Simulation summary

| Formula | Symmetry | Case | Functional | Remark | top zone-centre optical mode [cm⁻¹] | lab value |
|---|---|---|---|---|---|---|
| breithauptite (NiSb) | P63/mmc | +1% uniaxial strain along [0001] | r2SCAN meta-GGA | without LO-TO splitting | 245 | - |
| Li2TaNbO6 | Pmm2 | - | DFT (PBEsol) | without LO-TO splitting | 874 | - |
| In7N2P3As2 | Cm | - | GFN1-xTB (tight binding) | without LO-TO splitting | 416 | - |
| β-trisilicon tetranitride | - | 10 GPa | GFN1-xTB (tight binding) | without LO-TO splitting | 913 | Si3N4 (P63/m) at ambient pressure: highest zone-centre phonon 1047 cm⁻¹ (Raman) |
| Zn2SSe | P63mc | +2% biaxial strain in the (0001) plane | DFT (PBE) | without LO-TO splitting | 312 | - |
| iron monoaluminide (FeAl) | Pm-3m | - | DFT-LDA | without LO-TO splitting | 368 | - |
| CuAu-ordered GaAlN2 | P-4m2 | - | DFT (PBEsol) | without LO-TO splitting | 689 | - |
| CsN2 | I4/mmm | - | PET-OMAD-S (machine-learned potential) | without LO-TO splitting | 1927 | - |
| InGaPSb | R3m | - | DFT (PBE) | without LO-TO splitting | 315 | - |
| CuAu-ordered AlInAs2 | - | +1.6% [110] uniaxial strain, lateral dimensions fixed | DFT (PBEsol) | without LO-TO splitting | 338 | - |
| KNbS3 | R3m | - | MACE-MPA-0 (machine-learned potential) | without LO-TO splitting | 364 | - |
| plumbous iodide (PbI2) | - | 2D slab | CHGNet 0.3.0 (machine-learned potential) | without LO-TO splitting | 66 | - |
| lead monoselenide (PbSe) | - | 2D slab | DFT (PBEsol) | without LO-TO splitting | 199 | - |
| PbSb2Te4 | - | sheet | PET-MAD-S 1.6 (machine-learned potential) | without LO-TO splitting | 173 | - |
| Zr2SiN4 | I-42d | - | PET-MAD-S 1.6 (machine-learned potential) | without LO-TO splitting | 839 | - |
| Pb3Si5C4Ge4 | Pm | - | PET-OMat-S (machine-learned potential) | without LO-TO splitting | 907 | - |